lithium hydride [Fm-3m, cubic] / HSEsol / average volume per atom: 7.8 A^3/atom [measured: volume = 8.16 Å³/atom (diffraction)]
Yb$_{2}$CdS$_{4}$ [Fd-3m, cubic] / HSEsol / average volume per atom: 23.8 A^3/atom [measured: volume = 24.24 Å³/atom (diffraction)]
caesium thiocyanate [Pnma, orthorhombic] / r2SCAN+D3 / average volume per atom: 25.9 A^3/atom [measured: volume = 26.31 Å³/atom (diffraction)]
palladium thiophosphate [P-3m1, trigonal] / rVV10 / average volume per atom: 23.5 A^3/atom [measured: volume = 22.54 Å³/atom (diffraction)]
calcium metatantalate [Pnma, orthorhombic] / HSEsol / average volume per atom: 12.1 A^3/atom [measured: volume = 12.41 Å³/atom (diffraction)]
yttrium monoaluminate [Pnma, orthorhombic] / HSEsol / average volume per atom: 9.9 A^3/atom [measured: YAlO3 (P63/mmc): volume = 12.34 Å³/atom (diffraction)]
B19 TiPd [Pmma] / PBE+D3 / average volume per atom: 15.1 A^3/atom [measured: TiPd (Pm-3m): volume = 16.08 Å³/atom (diffraction)]
kesterite copper zinc tin sulfide / optB88-vdW / average volume per atom: 20.4 A^3/atom [measured: volume = 20.02 Å³/atom (293 K, diffraction)]
barium yttrium tantalate [Fm-3m, cubic] / BLYP / average volume per atom: 15.9 A^3/atom
α-Ti [P63/mmc] / DFT (r2SCAN) / average volume per atom: 17.3 A^3/atom [measured: volume = 17.66 Å³/atom (diffraction)]
Tl$_{2}$CeP$_{2}$S$_{7}$ [P2$_{1}$/c, monoclinic] / vdW-DF-cx / average volume per atom: 24.5 A^3/atom [measured: volume = 25.06 Å³/atom (175 K, diffraction)]
B2 zirconium cobalt / BLYP / average volume per atom: 16.9 A^3/atom [measured: volume = 16.09 Å³/atom (diffraction)]
tin hexaselenohypodiphosphate [P2$_{1}$/c, monoclinic] / OFR2 / average volume per atom: 25.3 A^3/atom [measured: volume = 25.25 Å³/atom (diffraction)]
chalcopyrite silver indium diselenide [I-42d, tetragonal] / PBE+D3 / average volume per atom: 27.8 A^3/atom [measured: volume = 27.00 Å³/atom (diffraction)]
caesium nitrate-II / MS2 / average volume per atom: 17.9 A^3/atom [measured: volume = 18.00 Å³/atom (diffraction)]
potassium lead chloride [P2$_{1}$/c, monoclinic] / LAK / average volume per atom: 28.5 A^3/atom [measured: volume = 27.44 Å³/atom (diffraction)]
K$_{2}$EuGeSe$_{5}$ [P2$_{1}$/c, monoclinic] / vdW-DF3-opt2 / average volume per atom: 28.3 A^3/atom [measured: volume = 29.22 Å³/atom (167 K, diffraction)]
NaOsO$_{3}$ [Pnma, orthorhombic] / r2SCAN+rVV10 / average volume per atom: 10.7 A^3/atom
GdPd [Cmcm, orthorhombic] / vdW-DF-cx / average volume per atom: 22.1 A^3/atom [measured: volume = 22.41 Å³/atom (diffraction)]
dimolybdenum trisulfide [P2$_{1}$/m, monoclinic] / BEEF-vdW / average volume per atom: 16.9 A^3/atom [measured: volume = 16.48 Å³/atom (diffraction)]
B33 HfPt [Cmcm, orthorhombic] / hybrid DFT (HSE06) / average volume per atom: 18.6 A^3/atom [measured: HfPt (Pm-3m): volume = 16.85 Å³/atom (diffraction)]
alpha-quartz germanium oxide / hybrid DFT (HSE06) / average volume per atom: 14.1 A^3/atom [measured: volume = 13.53 Å³/atom (diffraction)]
K2Mo3O10 [C2/c] / r2SCANh / average volume per atom: 16.2 A^3/atom [measured: volume = 16.02 Å³/atom (diffraction)]
magnetoplumbite (lead hexaferrite) / RPBE / average volume per atom: 11.2 A^3/atom [measured: volume = 10.44 Å³/atom (diffraction)]